Computed values

crystal  symmetry  case  method  remark  volume [Å³ per atom]  observed
LuTiSeO6  P312  -  PBEsol  -  11.8  -
NbRuS4  P-6m2  -  rVV10  -  19.1  -
V2MoS6  P42/mnm  -  PBEsol  -  17.2  -
Bi2GeTe4  I-4m2  -  PBEsol  -  32.4  Bi2GeTe4 (R-3m): volume 29.61 Å³/atom (diffraction)
Cd4SSe3  Pm-3m  -1% biaxial strain in the (001) plane  LDA  -  21.0  -
Sc2Ge2Te5  P3m1  P3m1 order with 29% unlike pairs  rev-vdW-DF2  -  28.2  -
Cd3HgS3Se  P3m1  -  PBE  -  27.1  -
Co3Cu2  C2/m  +1.6% biaxial strain in the (100) plane  PBEsol  -  11.0  -
MoSe4W  P-3m1  -  PBE+D3(BJ)  -  19.8  -
Hf3O8Si  Pmm2  -  MACE-MPA-0 (machine-learned potential)  -  10.9  -
MoReS2Te2  Pm  at 4 GPa  PBE+D3(BJ)  -  19.5  -
TiHfSe2Te2  Pm  -  optB88-vdW  -  27.2  -
AlInP2  P-4m2  +2% uniaxial strain along [001]  PBEsol  -  22.9  -
Mg3Pt3SbSn  Pmm2  -  SevenNet-l3i5 (machine-learned potential)  doubtful: it relaxed to a cell whose proportions differ from the given one's by over 8%  18.2  -
B1 MgO  -  +3% uniaxial strain along [111]  rigid-ion Morse (force field)  -  9.7  unstrained MgO (Fm-3m): volume 9.44 Å³/atom (diffraction)
Ba2O6SnZr  Fm-3m  at 5 GPa  PET-OMAD-S+D3(BJ) (machine-learned potential)  -  13.6  -